{"formula": "orthorhombic CoPt₂Cu₂Al", "sg": "Fmm2", "case": "at a pressure of 6 GPa", "xc": "PET-OMat-S (machine-learned potential)", "volume per atom [Å³ per atom]": 13}
{"formula": "tetragonal Ti₈Co₇Ir", "sg": "I4/mmm", "xc": "PBEsol+DMFT", "maximum PM-phase persistent d-shell moment [μ_B]": 0.703, "maximum equal-time d-shell moment [μ_B]": 1.619, "m*/m_band": 1.759}
{"formula": "NiAs-type scandium monotelluride", "case": "[11̄00]–[112̄0] shear strain: +2.25%", "xc": "PBEsol", "electronic DOS in a window of about ±0.2 eV centered on the Fermi energy [states/eV per atom]": 0.794, "E(ε) − E(0) [meV atom⁻¹]": 1.262, "τ [GPa]": 0.714}
{"formula": "triclinic Co₃RuNi₄Si₄", "sg": "P1̄", "xc": "r²SCAN+SOC", "electronic DOS in a window of about ±0.4 eV centered on the Fermi energy [states/eV per atom]": 0.762}
{"formula": "monoclinic Ga₈N₂AsP₃Sb₂", "sg": "C2", "xc": "PBEsol", "strong optical absorption onset E_onset at 10 μm⁻¹ [eV]": 1.778, "reflectivity at 589 nm [%]": 44.77, "optical constant n at 589 nm": 4.499, "imaginary refractive index (589 nm)": 1.531, "optical constant n at 193 nm": 1.297, "imaginary refractive index (193 nm)": 2.645}
{"formula": "Cs2PtF5", "sg": "P4/mmm", "case": "on the lattice of Fr2PtF5", "xc": "r2SCAN", "optical constant n at 193 nm": 1.724, "imaginary refractive index (193 nm)": 0.125}
{"formula": "tetragonal Fe₂PtNi₃", "sg": "P4/mmm", "case": "under biaxial strain of -1.6% in the (001) plane", "xc": "r2SCAN", "electronic DOS in a window of about ±0.2 eV centered on the Fermi energy [states/eV per atom]": 0.872, "spin polarisation in the vicinity of the Fermi level [%]": -60.23, "maximum atom-resolved spin moment [μ_B]": 2.917}
{"formula": "NiCo3", "sg": "P4/nmm", "xc": "PBEsol", "magnetic moment [μ_B/atom]": 1.4}
{"formula": "In3B2As5", "sg": "Imm2", "xc": "B1WC", "calculated lowest direct bandgap [eV]": 0.645}
{"formula": "Nb4Ag", "sg": "I4/m", "xc": "LDA", "electronic DOS in a window of about ±0.2 eV centered on the Fermi energy [states/eV per atom]": 0.952}
{"formula": "La4Au3Ga", "sg": "Pmm2", "xc": "PET-OMat-S (machine-learned potential)", "volume per atom [Å³ per atom]": 28}
{"formula": "Fe2Pt3Pd7", "sg": "C2/m", "case": "+5.4% shear strain between [010] and [100]", "xc": "HSE12s", "magnetic moment [μ_B/atom]": 0.9}
{"formula": "rhombohedral Ni₆Al", "sg": "R3̄", "xc": "r2SCAN", "electronic DOS in a window of about ±0.2 eV centered on the Fermi energy [states/eV per atom]": 1.051, "spin polarisation in the vicinity of the Fermi level [%]": -55.20, "maximum atom-resolved spin moment [μ_B]": 0.406}
{"formula": "orthorhombic TaNb₃W₂Mo₆", "sg": "Immm", "case": "at a pressure of 6 GPa", "xc": "PBEsol", "calculated energy gap [eV]": 0.0}
{"formula": "triclinic Y₂CBrCl", "sg": "P1", "xc": "r²SCAN+D3(BJ)", "formation energy [eV/atom]": -1.8}
{"formula": "trigonal RuTi₂O₆", "sg": "P312", "case": "ε_biax = +1.5% in the (0001) plane, all other strains zero", "xc": "r2SCAN", "magnetic moment [μ_B/atom]": 0.2}
{"formula": "tetragonal Y₄Co₃Pt", "sg": "P4/mmm", "xc": "PBEsol", "electronic DOS in a window of about ±0.2 eV centered on the Fermi energy [states/eV per atom]": 0.494, "spin polarisation in the vicinity of the Fermi level [%]": 5.76, "maximum atom-resolved spin moment [μ_B]": 0.729}
{"formula": "rhombohedral SnSe₂ (stannic selenide)", "sg": "R3̄m", "xc": "r²SCAN+rVV10", "volume per atom [Å³ per atom]": 27, "observed": "SnSe2 (P-3m1): volume = 25.73 Å³/atom (diffraction)"}
{"formula": "trigonal ZrSnPt₃Se₁₀", "sg": "P3m1", "xc": "GFN1-xTB (tight binding)", "remark": "doubtful: it relaxed to a cell whose proportions differ from the given one's by over 8%", "electronic DOS in a window of about ±0.4 eV centered on the Fermi energy [states/eV per atom]": 0.560}
{"formula": "CaScTl6", "sg": "P4/mmm", "xc": "TPSS", "remark": "doubtful: it includes the strain energy of another functional's geometry", "formation energy [eV/atom]": -0.2}
{"formula": "tetragonal NiPtRu₆", "sg": "P4/nmm", "xc": "PBEsol+DMFT", "calculated energy gap [eV]": 0.0}
{"formula": "orthorhombic Cu₂CdGeS₂Te₂", "sg": "Ama2", "case": "under biaxial strain of +0.8% in the (100) plane", "xc": "vdW-DF2", "electronic DOS in a window of about ±0.4 eV centered on the Fermi energy [states/eV per atom]": 0.170}
{"formula": "sphalerite-type cadmium(II) selenide", "case": "ε_biax = +2.4% in the (110) plane, all other strains zero", "xc": "LDA", "remark": "doubtful: the gap is so narrow that the bands may be crossed or inverted", "calculated energy gap [eV]": 0.1, "observed": "unstrained CdSe (sphalerite, F-43m): band gap = 1.7 eV (300 K, direct)"}
{"formula": "triclinic C₂H₆N₁₀S₂", "sg": "P1̄", "xc": "HSE06+D3", "calculated energy gap [eV]": 3.4}